Computed values

## hafnium titanium chloride HfTiCl6 (space group Fm-3m, cubic)
LDA results
theoretical band gap: 0.00 eV

## barium mercury sulfide Ba2HgS3 (space group Pnma, orthorhombic)
evGW0@r2SCAN results
theoretical band gap: 2.62 eV

## ilmenite CdSnO3 (space group R-3), +2% uniaxial strain along [11-20], other dimensions held
PBEsol results
theoretical band gap: 0.94 eV
experiment: unstrained CdSnO3 (ilmenite, R-3): band gap 3.07 eV

## C6H8B2Te4 (space group P-1, triclinic), under 0.5 GPa
rVV10 results
theoretical band gap: 1.19 eV

## Zr6CN5 (space group C2/m, monoclinic), [010] axis strained uniaxially by -2%
vdW-DF2 results
theoretical band gap: 0.00 eV

## IrRu4Ag intermetallic (space group P3m1, trigonal), cell parameters taken from IrCo4Ag
PBEsol results
theoretical band gap: 0.00 eV

## MgLa3N (space group Pmmm)
HSE12s results
theoretical band gap: 0.00 eV

## LaPd intermetallic (space group Pnma, orthorhombic)
WC results
theoretical band gap: 0.00 eV

## Ga2AsBi (space group I-42d), at 3 GPa
optPBE-vdW results
theoretical band gap: 0.00 eV

## V4Zn4Co (space group I4/mmm)
PBEsol results
theoretical band gap: 0.00 eV

## francium sodium lithium selenide Fr2NaLiSe2 (space group P-4m2, tetragonal), [100] axis strained uniaxially by +1.5%
sX-LDA results
theoretical band gap: 2.17 eV

## SrTa2O6 (strontium metatantalate) (space group P-31m, trigonal), (10-10) biaxial strain, ε = +1.2%
HSE06 results
theoretical band gap: 6.01 eV
experiment: unstrained SrTa2O6 (Pnma): band gap 4.4 eV (powder, diffuse-reflection absorption spectroscopy)

## TaNb2MoW12 intermetallic (space group Fmmm, orthorhombic), under 16 GPa
HSE06 results
theoretical band gap: 0.00 eV

## KYS2 (space group P63/mmc)
HSE06 results
theoretical band gap: 3.38 eV
experiment: KYS2 (R-3m): band gap 4.01 eV (doped, band edge in photoluminescence excitation)

## Pb3CGe2 (space group P-4m2, tetragonal)
PBEsol+D3(BJ) results
theoretical band gap: 0.00 eV

## AgGaS2 (silver gallium disulfide) (space group Amm2, orthorhombic)
HSE06 results
theoretical band gap: 0.00 eV
experiment: AgGaS2 (chalcopyrite, I-42d): band gap 2.73 eV (300 K)